{"compound": "CuCr2S4", "space_group": "Fd-3m", "experiment": "volume 16.86 Å³/atom (diffraction)", "method": "PBE", "volume [Å^3/atom]": 17}
{"compound": "monoclinic AlGa5P5As", "space_group": "Cm", "system": "P = 1 GPa", "method": "PBE", "calculated smallest direct gap [eV]": 0.983}
{"compound": "tetragonal ordered Sn0.25Si0.75", "space_group": "P-4m2", "system": "uniaxial ε_[110] = +2.25%, ε_⊥ = 0", "method": "PBE", "energy difference ΔE with respect to the unstrained lattice [meV per atom]": 4.294, "axial stress under uniaxial loading (tensile positive) [GPa]": 2.561}
{"compound": "rhombohedral BiSbSe2Te", "space_group": "R3m", "system": "biaxially strained by +2.4% in the (0001) plane", "method": "PET-OMAD-S+D3(BJ) (machine-learned potential)", "volume [Å^3/atom]": 28}
{"compound": "monoclinic AlPO4", "space_group": "P21", "system": "biaxially strained by -1.5% in the (010) plane", "experiment": "unstrained AlPO4 (P3121): volume 12.89 Å³/atom (diffraction)", "method": "MACE-MPA-0 (machine-learned potential)", "volume [Å^3/atom]": 16}
{"compound": "Mo2Zr Laves phase", "system": "biaxially strained by +1.6% in the (001) plane", "method": "PBEsol", "min. optical phonon freq. at Γ (imag. as negative) [1/cm]": 163.2}
{"compound": "orthorhombic ordered Mg0.75Zn0.25O", "space_group": "Cmmm", "system": "[100] axis strained uniaxially by +0.5%", "method": "MACE-MPA-0 (machine-learned potential)", "volume [Å^3/atom]": 10}
{"compound": "hexagonal GaFe6Sb", "space_group": "P-6m2", "system": "moments aligned ferromagnetically", "method": "PBEsol", "magnetization M [μB/atom]": 1.7}
{"compound": "ordered Mg0.5Cd0.5Cl2", "system": "two-dimensional structure, -0.75% in-plane biaxial strain", "method": "WC", "calculated E_g [eV]": 4.3}
{"compound": "orthorhombic NbKO3", "system": "starting from the Pm structure", "method": "WC", "ΔE (vs. Amm2 phase) [meV per atom]": 0.00}
{"compound": "SnO2", "space_group": "P42/nmc", "method": "PBEsol", "min. optical phonon freq. at Γ (imag. as negative) [1/cm]": -30.47}
{"compound": "monoclinic ordered Sn0.5Ge1.5SiN4", "space_group": "Pm", "system": "[100] axis strained uniaxially by -1.5%", "method": "PBE", "volume [Å^3/atom]": 12}
{"compound": "rhombohedral Sn2Cu3Ni3", "space_group": "R-3m", "method": "MACE-MPA-0 (machine-learned potential)", "C11 [GPa]": 221.1, "C12 [GPa]": 109.2, "C13 [GPa]": 80.34, "C33 [GPa]": 230.4, "C44 [GPa]": 23.46}
{"compound": "monoclinic Hf2ZrSiO8", "space_group": "Pm", "method": "r2SCAN", "formation energy per atom [eV/atom]": -3.5}
{"compound": "AlN", "system": "[11-20] axis strained uniaxially by +3%", "experiment": "unstrained AlN (wurtzite, P63mc): band gap 6.2 eV (300 K, direct)", "method": "B3PW91", "calculated smallest direct gap [eV]": 5.810}
{"compound": "Sn2GeSe6", "system": "two-dimensional structure", "method": "HSE06", "valence band maximum below the vacuum level [eV]": 6.4}